Calculated properties

Measurements on bulk ZnO (P63mc) find a band gap of 3.4 eV. Within GLLB-SC, the (100) surface of body-centered tetragonal zinc(II) oxide (11.1 Å thick) is found to have a calculated band gap of 2.65 eV.